Calculated properties

With MS-B86bl, we obtain for As3 Ga1 In3 P1 (space group P3m1) a volume of 26.9 Å³ per atom.
Calculations on CoNiSi2 (space group Pmc21) with r2SCAN-L yield a volume of 11.8 Å³ per atom.
Calculations on TaSi4C5 (space group P3m1) with DFT (PBEsol) yield a volume of 11.1 Å³ per atom.
With HSE12, we obtain for Cd1 Li1 P1 Te4 (space group I-4) (-2.4% uniaxial deformation along [110]) a volume of 33.9 Å³ per atom.
Calculations on In1 Lu1 N4 Sc2 (space group Pmmm) with r2SCAN meta-GGA yield a volume of 12.2 Å³ per atom.
Calculations on C3 Si2 Ta1 (space group P6_3mc) with MS-PBEl yield a volume of 11.7 Å³ per atom.
Calculations on α-rhombohedral B (under biaxial strain of -2.4% in the (0001) plane) with r2SCAN+D4 yield a volume of 6.8 Å³ per atom. When unstrained B (R-3m) is measured, the volume is 7.32 Å³/atom (diffraction).
Calculations on B1 Ba3 N3 (space group P4/mmm) with r2SCAN+SOC yield a volume of 21.1 Å³ per atom.
Calculations on rhombohedral graphite (C) (space group R-3m) (P = 1 GPa) with vdW-DF-cx yield a volume of 8.4 Å³ per atom. In the lab, C (R-3m) at ambient pressure shows a volume of 8.74 Å³/atom (diffraction).
Calculations on LaAuAgGe2 (space group I-4m2) with r2SCAN meta-GGA yield a volume of 20.9 Å³ per atom.
With DFT (PBEsol), we obtain for Al1 Cu1 Te2 (space group R3m) a volume of 26.9 Å³ per atom.
Calculations on D023 Pd3In (under biaxial strain of -1% in the (100) plane) with DFT (PBEsol) yield a volume of 15.5 Å³ per atom.
With r2SCAN meta-GGA, we obtain for Bi1 I6 Li2 Na1 (space group R3) (under biaxial strain of +1.5% in the (0001) plane) a volume of 36.8 Å³ per atom.
Calculations on CdZn2S2Se (space group I-4m2) (at 2 GPa) with Stillinger-Weber (force field) yield a volume of 22.0 Å³ per atom.
With r2SCAN+rVV10, we obtain for Hf3 N4 Ti1 (space group Cmmm) a volume of 11.0 Å³ per atom.
With DFT-LDA, we obtain for B4 Hf1 V1 (space group Pmma) (superlattice with 2/2 periodicity) a volume of 8.6 Å³ per atom.